DFT results

| Compound | Symmetry | Theory | Result | measured |
|---|---|---|---|---|
| gadolinium manganite | Pnma, no. 62 | r2SCAN+D3 | net magnetic moment μ 0.60 Bohr magnetons per atom | - |
| gamma-CuI | F-43m | HSE06, corrected for spin-orbit coupling | formation energy from the elements -0.37 eV atom⁻¹ | formation enthalpy = -67.8 kJ/mol, or -0.351 eV/atom (298.15 K) |
| Ce3Al | P63/mmc | PBE+D3 | unit-cell parameter a 6.610 angstrom; c lattice constant 5.084 angstrom | a = 7, c = 5.42 Å (polycrystal, X-ray diffraction) |
| beta-Ti$_{3}$Au | - | PBE0 | unit-cell parameter a 5.094 angstrom | a = 5.094 Å (A15) |